First-principles data

With PET-MAD-S 1.6 (machine-learned potential), we obtain for Co<sub>2</sub>IrTa (space group P4/mmm, No. 123) (at 15 GPa) a volume of 12 Å³ per atom.

Calculations on N<sub>2</sub>TaW (space group P3m1, No. 156) with GGA-PBE yield a volume of 13 Å³ per atom.

Calculations on Cu<sub>2</sub>InO<sub>4</sub>Sc (space group P-3m1, No. 164) with GGA-PBE yield a shear modulus (Hill average) of 41.42 GPa, a Young's modulus (Hill average) of 112.2 GPa, an elastic constant C11 of 182.5 GPa, an elastic constant C12 of 67.53 GPa and an elastic constant C13 of 94.74 GPa.

With GGA-PBEsol, we obtain for rock-salt zirconium(IV) carbide (space group Fm-3m, No. 225) a density of states within about 0.2 eV of the Fermi level of 0.153 states/eV per atom, a mean Fermi velocity of 5.637 10⁵ m/s, a shear modulus (Hill average) of 172.9 GPa, a Young's modulus (Hill average) of 417.4 GPa, an elastic constant C11 of 504.5 GPa and an elastic constant C12 of 104.0 GPa. In experiments on ZrC (Fm-3m), the shear modulus is 164.5 GPa, the Young's modulus is 400 GPa (B1), the C11 is 472 GPa (rock salt, single crystal) and the C12 is 98.7 GPa (cubic, single crystal, 298 K).

Calculations on α′-CoFe with GGA-PBEsol yield a lattice constant a of 2.799 Å, a density of 8.691 g/cm³, a mean distance to the nearest neighbour of 2.424 Å, a shortest distance from Fe to its first shell of neighbours of 2.424 Å and a longest distance from Fe to its first shell of neighbours of 2.424 Å. Experimentally, CoFe (Pm-3m) has a = 2.86 Å (wairauite) and a density of 8.2 g/cm³ (wairauite).

With PW91, we obtain for SnS<sub>2</sub> (stannic sulfide) (space group Fm-3m, No. 225) a density of states within about 0.2 eV of the Fermi level of 1.034 states/eV per atom.

With GGA-PBEsol, we obtain for AlGa<sub>2</sub>Sb<sub>3</sub> (space group I-4m2, No. 119) (-3% (001) biaxial strain, out-of-plane dimension fixed) (remark: without LO-TO splitting) a highest zone-center phonon frequency of 353 cm⁻¹.

With GGA-PBE, we obtain for Cu4InGa3O8 (space group P-3m1) a mean electron effective mass of 0.48 electron masses.

With PBEsol0, we obtain for O<sub>6</sub>PbSrTi<sub>2</sub> (space group Pmm2, No. 25) (at the lattice parameters of BaSrTi<sub>2</sub>O<sub>6</sub>) a calculated smallest direct gap of 4.245 eV.

Calculations on CdMgSe<sub>3</sub>Zn (space group P3m1, No. 156) with GGA-PBEsol yield a lowest optical phonon at the zone centre (negative if imaginary) of 37.28 cm⁻¹.

Calculations on NaLaTi<sub>2</sub>O<sub>6</sub> (sodium lanthanum titanate) (space group I-42m, No. 121) (uniaxial strain ∥ [001]: -1.5%) with SevenNet-0 (machine-learned potential) yield an energy relative to the unstrained cell of 2.142 meV/atom and a uniaxial stress, positive in tension of -3.944 GPa.

Calculations on wurtzite magnesium monoxide (space group P6<sub>3</sub>mc, No. 186) (at the lattice parameters of ZnO) with PBE+D3 yield a bulk modulus of 124 GPa. When unstrained MgO (phase not stated) is measured, the bulk modulus is 163.9 GPa (single crystal, 173 K, from single-crystal elastic constants).

With r²SCAN, we obtain for TaNbMo2Co8 (space group P3m1) (-1% uniaxial strain along [1-100]) (remark: doubtful) a net magnetic moment of 1.2 μB per atom.

Calculations on alpha-iron(II) sulphate (uniaxially strained by +2.4% along [100], zero transverse strain) with HSE03 yield a largest spin moment on one atom of 3.723 μB. Experiment gives unstrained FeSO4 (CrVO4 type, Cmcm) an ordered moment of 4.1 μB (for Fe).

Calculations on BaTiS<sub>3</sub> (barium titanium trisulfide) (space group Amm2, No. 38) with GGA-PBE yield a volume of 23 Å³ per atom. Measurements on BaTiS3 (P63/mmc) find a volume of 22.92 Å³/atom (diffraction).

Calculations on CGeSnTi (space group Pmm2, No. 25) ((001) in-plane biaxial strain of +1%) with GGA-PBE yield a volume of 20 Å³ per atom.